DFT results

We ran DFT-r2SCAN on cubic Rb3Bi [Fm-3m] and found that its atomic volume is 45.6 Å^3/atom.

When Sr2ZrVO6 [P4/mmm] (+3% biaxial strain in the (001) plane) is calculated with PET-OMat-S (machine-learned potential), the atomic volume is 13.8 Å^3/atom.

When GaIn7P4As4 [Pmm2, No. 25] is calculated with DFT-PBE, the atomic volume is 27.3 Å^3/atom.

When ZrTi2N3 [Immm] is calculated with DFT-PBE, the atomic volume is 10.5 Å^3/atom.

We ran MACE-MPA-0 (machine-learned potential) on Nb2SrBaO6 [P4/mmm, No. 123] (under an applied pressure of 3 GPa) and found that its atomic volume is 13.7 Å^3/atom.

When AlGaIn2As4 [Pmm2, No. 25] is calculated with CHGNet 0.3.0 (machine-learned potential), the atomic volume is 26.5 Å^3/atom.

We ran DFT-PBEsol on W2Zn3Mg3N8 [Pm, No. 6] (+1.5% biaxial strain parallel to (001)) and found that its atomic volume is 12.7 Å^3/atom.

When ordered Ge0.1Si0.9 [R3m, No. 160] (+0.8% uniaxial deformation along [0001]) is calculated with Tersoff (force field), the atomic volume is 20.4 Å^3/atom.

When ZnSr2N2 [I4/mmm, No. 139] is calculated with DFT-PBEsol, the atomic volume is 18.6 Å^3/atom. When it is measured, the volume is 19.24 Å³/atom (diffraction).

We ran PBE+D3(BJ) on BiVS4 [P-6m2] and found that its atomic volume is 20.0 Å^3/atom.

When Ba2ScTaO6 [P4/mmm] is calculated with DFT (LDA), the atomic volume is 13.6 Å^3/atom.

We ran DFT-PBE on SrMgZnN2 [P2/c] and found that its atomic volume is 14.2 Å^3/atom.

When AuMn [Pm-3m, No. 221] (+1% uniaxial deformation along [001]) is calculated with DFT (LDA), the atomic volume is 15.0 Å^3/atom.

We ran PET-OMat-S (machine-learned potential) on NbZrSrBaO6 [F-43m, No. 216] and found that its atomic volume is 14.5 Å^3/atom.

When GaInAl3N5 [R3m, No. 160] is calculated with SevenNet-l3i5 (machine-learned potential), the atomic volume is 9.6 Å^3/atom.

When CrNiAg2F7 [Imma, No. 74] is calculated with PBE+U, the atomic volume is 13.8 Å^3/atom.